Simulation summary

rock-salt CaO (space group Fm-3m), +2% biaxial strain in the (001) plane by PBEsol+D4 => volume 13.8 Å³ per atom [experimental value: unstrained CaO (Fm-3m): volume 13.94 Å³/atom (298 K, diffraction)]
SnO<sub>2</sub> (space group I4/mmm) by rigid-ion Morse (force field) => volume 30.1 Å³ per atom [experimental value: SnO2 (P42/mnm): volume 11.91 Å³/atom (diffraction)]
ordered Mg<sub>0.5</sub>Zn<sub>0.5</sub>O (space group R-3m) by SevenNet-0 (machine-learned potential) => volume 9.9 Å³ per atom
HfZrO4 (space group P-4m2) by AM05 => volume 11.1 Å³ per atom
Ga<sub>2</sub>AsBi (space group P-4m2) by PET-OMat-S (machine-learned potential) (remark: doubtful: it relaxed to a cell whose proportions differ from the given one's by over 8%) => volume 23.2 Å³ per atom
ordered Ta<sub>0.5</sub>Nb<sub>0.5</sub>As<sub>0.5</sub>P<sub>0.5</sub> (space group Imm2), +2% uniaxial strain along [100] by PET-OMat-S (machine-learned potential) => volume 17.0 Å³ per atom
ordered Ni<sub>2</sub>Ge<sub>0.75</sub>Si<sub>0.25</sub> (space group Imm2), at 3 GPa by PBEsol => volume 11.1 Å³ per atom
GaAl<sub>2</sub>AsSb<sub>2</sub> (space group Imm2) by PET-OMat-S (machine-learned potential) => volume 27.9 Å³ per atom
GePb4C5 (space group R3m) by rev-vdW-DF2 => volume 16.9 Å³ per atom
RhCo (space group P-6m2), +1% biaxial strain in the (0001) plane by PBEsol => volume 12.5 Å³ per atom
Zr<sub>3</sub>VN (space group Cmcm) by PET-OMat-S (machine-learned potential) => volume 17.1 Å³ per atom
wurtzite AlN (space group P63mc) by PBEsol => volume 10.5 Å³ per atom [experimental value: volume 10.43 Å³/atom (diffraction)]